Simulation summary

PET-OMAD-S (machine-learned potential) predicts that AsK4PZn in R3m has a compression modulus of 17 GPa. PET-OMAD-S (machine-learned potential) predicts that HfN4Nb2Zr in P-6m2 has a compression modulus of 262 GPa. SevenNet-0 (machine-learned potential) gives HfWVC2 in R3m a compression modulus of 267 GPa. PET-MAD-S 1.6 (machine-learned potential) predicts that W2PtAl5 in P4/mmm has a compression modulus of 172 GPa. PET-OMAD-S (machine-learned potential) gives Cd2MgSe3 in P3m1 a compression modulus of 49 GPa. DFT-r2SCAN predicts that HfN4V3 in P4/mmm has a compression modulus of 288 GPa. Experiment gives CuY (Pm-3m) a bulk modulus of 70.1 GPa (single crystal, from measured single-crystal elastic constants). PET-OMAD-S (machine-learned potential) gives B2 CuY a compression modulus of 72 GPa. DFT-r2SCAN gives AgCu2Pt in I-4m2 a compression modulus of 166 GPa. DFT-PBEsol gives Al3PSb2 in P3m1 a compression modulus of 61 GPa. DFT-PBEsol predicts that Mo2Ta in I4/mmm has a compression modulus of 259 GPa. DFT-PBEsol gives Hf3SnO8 in Immm a compression modulus of 218 GPa. DFT-PBEsol predicts that KRbTe in F-43m has a compression modulus of 13 GPa. Experimentally, Li2S (Fm-3m) has a bulk modulus of 52 GPa. DFT-PBEsol gives antifluorite Li2S in Fm-3m a compression modulus of 42 GPa. PET-OMAD-S (machine-learned potential) predicts that AlB6Ti2 in R-3m has a compression modulus of 228 GPa. PET-OMAD-S (machine-learned potential) predicts that Ba3Al3SiGe2H3 in R3 has a compression modulus of 48 GPa. SevenNet-0 (machine-learned potential) predicts that TiNbMoRh in F-43m has a compression modulus of 208 GPa.